According to r2SCAN, ReAg in Cmmm (remark: without LO-TO splitting) has a highest zone-center phonon frequency of 185 cm-1.
According to PBE, Li3Bi (lithium bismuthide) in P6_3/mmc has a lowest optical phonon at the zone centre (negative if imaginary) of 38.93 cm⁻¹.
At the PBEsol level, a 2D form of Bi2STe2 shows a mean electron effective mass of 0.10 m_e.
At the PBE level, IrNiGeSi in Pm shows a formation energy of -0.41 eV/atom.
At the PBEsol level, CuPt-ordered In0.5Ga0.5Sb in R3m (uniaxial [11-20] strain of -2%) shows a lowest optical phonon at the zone centre (negative if imaginary) of 31.23 cm⁻¹.
At the WC level, Al4AsN3 in Cm (remark: doubtful: it includes the strain energy of another functional's geometry) shows a formation energy of -0.87 eV/atom.
According to AM05, Sr2ZrSnO6 in I4/m has a theoretical smallest direct gap of 3.954 eV.
According to LAK, Mg4GaSb in R-3m (remark: doubtful: it includes the strain energy of another functional's geometry) has a formation energy of -0.18 eV/atom.
According to r2SCAN, ordered InP0.5Sb0.5 in P-4m2 has a formation energy of -0.26 eV/atom.
According to PBEsol, Cu2ZnSnSe4 in I-42m has a density of 5.730 g/cm³, a mean distance to the nearest neighbour of 2.420 Å, a lattice constant a of 5.666 Å, a lattice constant c of 11.32 Å and a mean distance from the Zn site to its 4 nearest neighbours of 2.461 Å. In experiments on Cu2ZnSnSe4 (I-42m), the density is 5.67 g/cm³ (stannite, 298 K) and a = 5.692 Å (polycrystal, powder X-ray diffraction).
According to SevenNet-l3i5 (machine-learned potential), Pb2ZrSnO6 in R3m has a shear modulus (Hill average) of 49.05 GPa, a Young's modulus (Hill average) of 128.7 GPa, an elastic constant C11 of 209.7 GPa, an elastic constant C12 of 84.18 GPa, an elastic constant C13 of 67.74 GPa and an elastic constant C33 of 176.7 GPa.
At the PBEsol level, cubic Laves phase YRh2 (biaxially strained by -1.5% in the (001) plane) (remark: doubtful: the k-mesh, or the interpolation on it, may be too coarse) shows a density of states within about 0.2 eV of the Fermi level of 0.552 states/eV per atom.
According to SevenNet-l3i5 (machine-learned potential), CsTlI3 in Pm-3m has a formation energy of -0.97 eV/atom.
At the PBE level, α-zirconium shows a bulk modulus of 94 GPa. When Zr (P63/mmc) is measured, the bulk modulus is 91 GPa (polycrystal, crystal bar).
According to PBE, InAuS3 in C2/c (biaxially strained by -2.4% in the (100) plane) has a volume of 22.4 Å³/atom.
At the optB88-vdW level, Au2Ga2SbBi3 in Pm shows a formation energy of 0.05 eV/atom.
According to SevenNet-l3i5 (machine-learned potential), ScNbO4 in Cmmm has a shear modulus (Hill average) of 81.08 GPa and a Young's modulus (Hill average) of 212.3 GPa.
At the PBE level, w-boron nitride in P6_3mc (+1.5% uniaxial deformation along [0001], cell otherwise fixed) shows a theoretical band gap of 5.25 eV. In the lab, unstrained BN (hexagonal, P63/mmc) shows a band gap of 5.97 eV (bulk).
According to CHGNet 0.3.0 (machine-learned potential), rock-salt tin(II) sulfide has an energy relative to the Pnma structure of -0.80 meV/atom.
According to PBE, Ag2SnF6 in P-31m has a volume of 16.3 Å³/atom.
At the HSE06 level, Ru4GeSi3 in R3 shows a theoretical smallest direct gap of 0.730 eV.
According to PBE, HfSi5Ge6 in P-4m2 (remark: doubtful: it includes the strain energy of another functional's geometry) has a formation energy of 0.17 eV/atom.
At the LDA level, Al3B4N7 in Cm (pressure: 6 GPa) shows a hole mass (harmonic mean over directions) of 1.101 m_e.
At the r2SCAN level, rock-salt cesium chloride in Fm-3m shows a lattice constant a of 7.005 Å, a density of 3.253 g/cm³ and a mean distance to the nearest neighbour of 3.502 Å. In the lab, CsCl (Fm-3m) shows a = 7.1 Å (β (B1), above 730 K) and a density of 3.23 g/cm³ (halite type, high-temperature phase).